Simulation summary

formula  space group  system  theory  remark  result  measured
HfTiCu  P4/nmm  (103) slab, slab: large  DFT-r2SCAN  -  DFT-r2SCAN adsorption energy of atomic sulfur -3.69 eV  -
Cr2MnFeAl2  P4mm  (001) slab  DFT-r2SCAN  -  surface energy 1.6 J/m^2  -
Ga2BiP  I-42d  Al interstitial  r²SCAN+rVV10, against HSE06's band edges  -  trap depth of the deepest defect level, relative to the nearest band edge 0.17 eV  -
Nd2Co13Ru4  R3m  -  DFT-r2SCAN  -  formation energy of the most stable exchange antisite pair -0.29 eV  -
double perovskite Sr2MgWO6  I4/m  -  DFT-HSE06  -  computed minimum vertical gap between the valence and conduction bands 4.50 eV; computed band-gap energy (incl. SOC) 4.46 eV  band gap 3.6 eV (powder, diffuse reflectance), optical gap 3.6 eV (at room temperature, from the onset of optical absorption)
CdBe4Te5  I-4  -  DD-r²SCANH with spin-orbit coupling  -  DD-r2SCANH minimum direct gap minus fundamental gap 0.68 eV  -
Zr5NbC5  C2/m  -  DFT-r2SCAN  -  modulus of rigidity 146 GPa; tensile modulus 357 GPa  -
Sr3Te2O9  P63/mmc  -  G₀W₀@r²SCAN (with r²SCAN's spin-orbit coupling added)  -  computed E_g^dir (G0W0+SOC) 5.26 eV; computed G0W0+SOC direct–fundamental gap difference 0.00 eV  -
DyCoSi2  Cmcm  -  DFT-r2SCAN  −2.43 eV on another face  DFT-r2SCAN adsorption energy of atomic sulfur -2.17 eV  -
Sc3AlO6  R-3  -  r²SCAN+rVV10  -  magnetization M 0.0 μB/atom  -
MgGa2GeN4  Pmn21  -  G₀W₀@r²SCAN  -  computed E_g^G₀W₀ 4.01 eV  -
NiRhAl2  P4/mmm  -  DFT-r2SCAN  -  E_f -0.9 eV atom⁻¹  -